Compound  Symmetry  System  Theory  Remark  Result  measured
tetragonal BLi  P-42m  -  DFT-r2SCAN  -  energy of formation 0.11 eV/atom  -
SiO2N  Cmc21  -  GW (G0W0@r2SCAN)  -  computed band gap 10.02 eV  -
orthorhombic BaNb2O6  Pmma  -  DFT-r2SCAN  -  volume 14.1 Å³/atom  BaNb2O6 (P21/c): volume = 13.86 Å³/atom (diffraction)
tetragonal CsCuO2Rb2  I4/mmm  -  DFT-HSE06  -  volume 25.8 Å³/atom  -
monoclinic KO4V2  C2/m  -  DFT-PBE  -  density 3.59 g/cm³; energy above competing phases 66 meV/atom; cohesive energy 5.67 eV/atom; states at Fermi level 0.66 per eV per atom  -
tetragonal BrF4Tl5  P4  -  DFT-HSE06  -  computed band gap 2.72 eV  -
tetragonal Br5Cs6F7V2  P4/mmm  -  r2SCAN+U  -  volume 26.7 Å³/atom  -
Sr2TlBi5  I4/mmm  -  DFT-r2SCAN  -  volume 34.4 Å³/atom  -
tetragonal AsCsMn2Po  I4mm  -  r2SCAN+rVV10  -  largest altermagnetic splitting 0.73 eV; mean altermagnetic splitting 0.271 eV; lead of the best altermagnetic order over the best other 1.6 meV per magnetic atom  -
tetragonal AuS2Tl5  I4/mcm  -  DFT-r2SCAN  -  density 9.83 g/cm³; energy above competing phases 57 meV/atom; cohesive energy 2.75 eV/atom; states at Fermi level 0.04 per eV per atom  -
cubic CsNa3S4Ti  P-43m  -  r2SCANh  -  computed band gap 3.69 eV  -
tetragonal Cl4Li2Sr  I-42m  -  r2SCAN+rVV10  -  energy of formation -2.33 eV/atom  -
trigonal F6Rb2Re  P-3m1  -  DFT-r2SCAN  -  energy of formation -2.78 eV/atom  -
LiMnAlF6  R3  -  DFT-PBE  -  volume 11.6 Å³/atom  -
rhombohedral Ba3Er4O9  R3  gap: HSE06, wavelength: 589, thickness: 500  PBE with independent particles and HSE06's gap, where absorption reaches 1 per μm  -  photon energy at which absorption reaches 1 per μm 5.27 eV  -
tetragonal LiMnS2  I-42d  -  r2SCAN+rVV10  -  energy of formation -1.02 eV/atom  -
rhombohedral Na2O6TeTi  R3  -  DFT-PBE  -  net moment 0.00 μB/atom  -
WRe2B  Pnma  -  DFT-r2SCAN  -  computed band gap 0.00 eV  -
tetragonal C5MoNb4  I4/m  -  DFT-r2SCAN  -  volume 11.1 Å³/atom  -
PrPt3B  P4mm  -  DFT-PBE  4f levels left out  computed band gap 0.00 eV  -
VO2F  Pm  -  r2SCAN+U+rVV10  -  volume 11.4 Å³/atom  -
cubic CuInMgRh  F-43m  -  DFT-r2SCAN  -  bulk modulus 123 GPa  -
tetragonal FeH8Hf  I-4m2  -  DFT-PBE  -  computed least direct gap 1.22 eV  -
tetragonal ordered Ge0.5Si0.5O2  I-4  -  DFT-PBE  -  net moment 0.00 μB/atom  -
triclinic Ag2Cs12S5  P-1  -  DFT-PBE  -  energy of formation -0.76 eV/atom  -
BaSrPtH6  Pcca  -  DFT-r2SCAN  -  volume 13.2 Å³/atom  -
trigonal ClNi2O7  P-3  -  DFT-r2SCAN  the magnetic order is undecided  net moment 0.10 μB/atom  -
rock-salt BrRb  -  -  DFT-HSE06  -  computed band gap 5.44 eV  band gap = 7.4 eV (rocksalt)
tetragonal Ca2GeN4Si  I-4  gap: G0W0, wavelength: 589, thickness: 500  G0W0@r2SCAN  -  computed band gap by G0W0 to which the spectrum is moved 5.40 eV  -
defect chalcopyrite CdGa2Te4  -  -  DFT-r2SCAN  -  density 5.50 g/cm³; energy above competing phases -19 meV/atom  density = 5.77 g/cm³ (defect chalcopyrite)
Cs2MnBrCl4  P4/mmm  -  r2SCAN+U  -  density 3.15 g/cm³; energy above competing phases 41 meV/atom  -
quartz-type BeF2  P3_121  -  DFT-HSE06  -  volume 11.6 Å³/atom  volume = 11.21 Å³/atom (100 K, diffraction)